Computed values

BaIn2Te3Se [C2, monoclinic]
functional: HSE
highest zone-center phonon frequency of the computed cell: 213.1 cm⁻¹
ΔE_mix vs. I422 BaIn2Te4 and I422 BaIn2Se4: 10.36 meV atom⁻¹

MoN [P6_3/mmc, hexagonal], +1% uniaxial strain along [0001], other dimensions held
functional: r²SCAN+D3(BJ)
calculated band gap E_g: 0.00 eV
experiment: unstrained MoN (P63mc): band gap = 0 eV (a metal, no gap)

NiRhF6 [R-3]
functional: PBEsol+SOC
magnetization M: 0.35 μB/atom

Al2SnSe [I-42d, tetragonal], +3% biaxial strain in the (110) plane
functional: LDA
calculated band gap E_g: 0.38 eV

BaCaCdS3 [Cmcm, orthorhombic]
functional: PBEsol+D3(BJ)
remark: doubtful: it includes the strain energy of another functional's geometry
formation energy per atom: -1.74 eV atom⁻¹

BaSrCa2O2Te2 [P3m1, trigonal]
functional: r²SCAN+D3(BJ)
calculated band gap E_g: 2.36 eV

Sn6SiC [P3m1]
functional: PET-OMAD-S (machine-learned potential)
atomic volume: 27.6 Å³/atom

In2Ga2Te3Se3 [Cm]
functional: PET-OMat-S+D3(BJ) (machine-learned potential)
atomic volume: 28.5 Å³/atom

CoGe2Al6 [P-62m]
functional: r²SCAN
resistivity ρ at 300 K: 14.6 uOhm cm

CdSbAs [R3m, rhombohedral]
functional: PET-OMat-S (machine-learned potential)
atomic volume: 26.6 Å³/atom

MoPt2 [Immm], +0.8% biaxial strain in the (100) plane
functional: r²SCAN
length of lattice vector a: 2.744 Å
b-axis lattice constant: 3.987 Å
lattice parameter c: 8.372 Å
ρ_calc: 17.63 g/cm^3
⟨d_NN⟩: 2.735 Å
shortest Mo–neighbor distance in the first coordination shell: 2.744 Å
experiment: MoPt2 (Immm): a = 2.748, b = 3.915, c = 8.238 Å (diffraction, on the paper's own axes)

TiIn3 [I4/mmm, tetragonal]
functional: rev-vdW-DF2
average DOS within approximately ±0.2 eV of the Fermi level: 0.538 states/eV per atom
average v_F: 4.279 10⁵ m/s